DFT results

Ge4SSe2Te in Pm, monoclinic, +1.5% uniaxial strain along [100] / SCAN / calculated VBM–CBM gap: 0.87 eV
GaSbSe2Te in R3m, on the lattice of InSbSe2Te / PBE+D3(BJ) (remark: doubtful: the gap is so narrow that the bands may be crossed or inverted) / calculated VBM–CBM gap: 0.06 eV
MnBiSbTe4, sheet / DFT-LDA (remark: doubtful: the gap is so narrow that the bands may be crossed or inverted) / calculated VBM–CBM gap: 0.10 eV
rhombohedral cesium germanium chloride, +1.5% biaxial strain in the (0001) plane, other dimensions held / HSE06@PBE / calculated VBM–CBM gap: 2.97 eV
CdMg3S4 in P3m1 / PBE0@PBE / calculated VBM–CBM gap: 3.87 eV
SnZrSe4 in I-4, tetragonal, +2% biaxial strain in the (001) plane / HSE06@PBE / calculated VBM–CBM gap: 1.93 eV
Janus SnSSe, -1% biaxial strain in the (0001) plane / HSE06 hybrid DFT / calculated VBM–CBM gap: 1.37 eV; vs experiment: SnSSe (alloy, P-3m1): band gap = 1.59 eV (nanostructure, diffuse reflectance)
Hf2PtS5Se, sheet, +1% uniaxial strain in its plane, at right angles to a shortest lattice vector / HSE06@PBE / calculated VBM–CBM gap: 1.86 eV
L12 LuAl3, +2% biaxial strain in the (001) plane / WC / calculated VBM–CBM gap: 0.00 eV; vs experiment: unstrained LuAl3 (Pm-3m): band gap = 0 eV (a metal, no gap)
BaPbZrHfO6 in I-4 / HSE06@PBE / calculated VBM–CBM gap: 4.71 eV
Mo2S3Te in P3m1, -1.5% uniaxial strain along [0001] / B3LYP / calculated VBM–CBM gap: 1.00 eV
W3MoSi8 in C2/m, monoclinic / revTPSS / calculated VBM–CBM gap: 0.00 eV